First-principles data

L12 PtAu3 (space group Pm-3m), (111) surface, 4.7 Å film
functional: r2SCAN meta-GGA
calculated band gap: 0.0 eV

zirconium(IV) iodide (ZrI4) (space group P2/c, monoclinic)
functional: HSE06 hybrid DFT
calculated band gap: 2.6 eV

ordered Mg0.25Cd0.75O (space group Cm, monoclinic)
functional: HSE06 hybrid DFT
calculated band gap: 1.7 eV

AlCuHf2O6 (space group R3, rhombohedral)
functional: BLYP
calculated band gap: 1.9 eV

elemental silicon (Si), (110) face, 7.7 Å thick hydrogen-passivated film
functional: HSE06@PBE
calculated band gap: 1.9 eV
lab value: bulk Si (adamantine, Fd-3m): band gap = 1.12 eV (300 K)

β-gallium sesquioxide (space group C2/m, monoclinic), (100) face, film thickness 12.1 Å
functional: HSE06@PBE
calculated band gap: 3.7 eV
lab value: bulk Ga2O3 (β, C2/m): optical gap = 4.7 eV (single crystal, (100) face, UV transmission)

ordered Hf0.5Ti0.5Se2 (space group Pc, monoclinic)
functional: HSEsol
remark: doubtful: the step to a band edge, which was taken from another method's bands, may not hold here
calculated band gap: 0.6 eV

indium monoarsenide (InAs) (space group Pa-3, cubic), (001) face, film thickness 11.1 Å
functional: DFT (PBE)
calculated band gap: 0.4 eV
lab value: bulk InAs (zincblende, F-43m): band gap = 0.35 eV (300 K)

silicon(IV) oxide (SiO2) (space group C222_1, orthorhombic), (110) face, film thickness 4.3 Å
functional: r2SCAN meta-GGA
calculated band gap: 6.4 eV
lab value: bulk SiO2 (hexagonal, P3121): band gap = 8.9 eV (direct)

ordered GaSe0.75S0.25 (space group Cm, monoclinic)
functional: r²SCAN+D3(BJ)
calculated band gap: 1.6 eV

anti-Ruddlesden-Popper Ca4OP2, (100) face, film thickness 4.5 Å
functional: r²SCAN+rVV10
calculated band gap: 1.3 eV

copper (Cu), (001)-oriented film, around 11 angstroms thick, outermost copper swapped out for palladium
functional: DFT (PBE)
calculated band gap: 0.0 eV

α-WB (space group I41/amd), (110) surface, 6.6 Å film
functional: rev-vdW-DF2
calculated band gap: 0.0 eV
lab value: bulk WB (I41/amd): band gap = 0 eV (a metal, no gap)

bismuth orthophosphate (BiPO4) (space group Cmcm, orthorhombic), (001) face, film thickness 3.6 Å
functional: DFT (PBEsol)
calculated band gap: 3.1 eV
lab value: bulk BiPO4 (P21/c): band gap = 4.49 eV (powder, diffuse reflectance)

InGaAlAs3 (space group Imm2)
functional: HSE06@PBE
calculated band gap: 1.2 eV

AgAsCa (space group P-62m, hexagonal)
functional: RPBE
calculated band gap: 0.0 eV

β-quartz germanium(IV) oxide
functional: DFT (PBE)
calculated band gap: 3.2 eV
lab value: GeO2 (rutile, P42/mnm): band gap = 4.6 eV (single crystal, spectroscopic ellipsometry)

Be2Cd2S3Te (space group P3m1, trigonal), (11-20) face, film thickness 3.9 Å
functional: DFT (PBE)
calculated band gap: 2.7 eV

spinel CdCr2Se4 (space group Fd-3m)
functional: B3LYP
calculated band gap: 1.6 eV
lab value: band gap = 1.32 eV (spinel)

MoSi2Ti, (100)-oriented film, slab thickness of about 8 Å, indexed in the ordered cell, Ti atoms nearest the surface replaced with Hf
functional: rev-vdW-DF2
calculated band gap: 0.0 eV

NaCl, (110) film, about 8 Å thick, with Ag for the outermost Na
functional: LAK
calculated band gap: 2.8 eV

ordered AlAs0.75Sb0.25 (space group Cm, monoclinic), (010) face, film thickness 8.3 Å
functional: DFT (PBE)
calculated band gap: 1.0 eV

rock-salt lead monosulfide
functional: WC
calculated band gap: 0.2 eV
lab value: band gap = 0.41 eV (direct)

ordered PbS0.5Se0.5 (space group P4/mmm, tetragonal), (110) face, film thickness 6.0 Å
functional: DFT (PBEsol)
calculated band gap: 1.3 eV
lab value: bulk PbS0.5Se0.5 (alloy, Fm-3m): band gap = 0.33 eV (300 K)

Cs4Li3NaO8Si2 (space group P1, triclinic)
functional: DFT (PBE)
calculated band gap: 3.5 eV

Ge4Se2SnTe3 (space group Cm, monoclinic), (010) face, film thickness 8.2 Å
functional: HSE06@PBE
calculated band gap: 1.0 eV

O8Ti2VW (space group Cm, monoclinic)
functional: PBE+U
calculated band gap: 0.0 eV

gallium monophosphide (GaP), (110) face, film thickness 21.1 Å
functional: r2SCAN meta-GGA
calculated band gap: 1.3 eV
lab value: bulk GaP (zinc blende, F-43m): band gap = 2.26 eV (indirect)

alpha-elemental tantalum, (111) face, film thickness 5.7 Å
functional: DFT (PBE)
calculated band gap: 0.0 eV
lab value: bulk Ta (Im-3m): band gap = 0 eV (a metal, no gap)

Cl5Li2Lu (space group I4/m, tetragonal)
functional: HSE06@PBE
calculated band gap: 6.4 eV

behierite (BO4Ta), (110) face, film thickness 6.6 Å
functional: DFT (PBEsol)
calculated band gap: 3.3 eV

HgMg2O4Zn (space group Amm2, orthorhombic), (010) face, film thickness 4.0 Å
functional: r2SCAN meta-GGA
remark: doubtful: the cells may differ in a second way, such as a distortion that only some of them made, so their differences needn't come from the stated change
calculated band gap: 0.0 eV